Task: estimate the DSH result for BaN$_{2}$Zr (P4/nmm, No. 129) (uniaxial strain ε = +3% along [001]).
Answer: calculated minimum direct band gap 2.463 eV
In experiments on unstrained BaN2Zr (P4/nmm), the smallest direct gap is 1.99 eV (298 K, diffuse reflectance).

Task: estimate the revTPSS result for Sr4PBiO (I4mm).
Answer: calculated minimum direct band gap 1.131 eV

Q: What does HSE06@PBE give for a sheet of InSbSnTe4?
A: The calculated minimum direct band gap is 1.026 eV.

Task: estimate the LMBJ result for As$_{3}$Be$_{4}$K (P4/mmm, No. 123).
Answer: calculated minimum direct band gap 1.382 eV

Q: What does hybrid DFT (HSE06) give for Ag$_{2}$MgO$_{4}$Si (I$\bar{4}$, No. 82) (under 2 GPa pressure)?
A: The calculated minimum direct band gap is 2.824 eV.

Task: estimate the DFT (r2SCAN) result for Be3SeTe2 (Cc).
Answer: calculated minimum direct band gap 2.737 eV

Task: estimate the HSE06+D3 result for AsBrTe (C2/m, No. 12) (fixed TeAsI cell).
Answer: calculated minimum direct band gap 1.438 eV

Task: estimate the HSE06+D3(BJ) result for Br$_{3}$CF (Pnma, No. 62) (under 3 GPa pressure).
Answer: calculated minimum direct band gap 4.699 eV and harmonic average of the effective mass of holes over crystal directions 2.209 m0

Task: estimate the hybrid DFT (HSE06) result for Be$_{4}$HgTe$_{5}$ (I$\bar{4}$m2, No. 119).
Answer: calculated minimum direct band gap 2.254 eV, harmonic average of the effective mass of holes over crystal directions 0.329 m0 and median photon energy hν for optical transitions 5.671 eV

Task: estimate the rev-vdW-DF2 result for S$_{5}$SeTiZr$_{2}$ (Cm, No. 8) (biaxially strained by -2.25% in the (001) plane) (remark: doubtful: the gap is so narrow that the bands may be crossed or inverted).
Answer: calculated minimum direct band gap 0.378 eV

Task: estimate the hybrid DFT (HSE06) result for Mg$_{2}$N$_{3}$Ta (C2/c, No. 15) (uniaxial strain ε = -0.75% along [010]).
Answer: calculated minimum direct band gap 3.442 eV, harmonic average of the effective mass of holes over crystal directions 0.588 m0, E$_{strain}$ 0.270 meV per atom and axial stress under uniaxial loading (tensile positive) -0.858 GPa

Task: estimate the r2SCAN+D3(BJ) result for AlInSe$_{6}$Zn$_{3}$ (R3, No. 146) (+3% equibiaxial strain in (0001), other strain components zero).
Answer: calculated minimum direct band gap 1.613 eV

Q: What does hybrid DFT (HSE06) give for AsIn$_{4}$PSb$_{2}$ (I$\bar{4}$, No. 82)?
A: The calculated minimum direct band gap is 0.487 eV.

Q: What does GW (G₀W₀@r2SCAN) give for Br$_{2}$I$_{4}$Sn$_{3}$ (P$\bar{3}$m1, No. 164)?
A: The calculated minimum direct band gap is 2.753 eV.

Task: estimate the PBEsol+D3+SOC result for tetragonal CHN (I4mm, No. 107).
Answer: calculated minimum direct band gap 6.986 eV

Task: estimate the hybrid DFT (HSE06) result for K3Mg2F7 (I4/mmm) (-1% biaxial strain in the (001) plane).
Answer: calculated minimum direct band gap 9.331 eV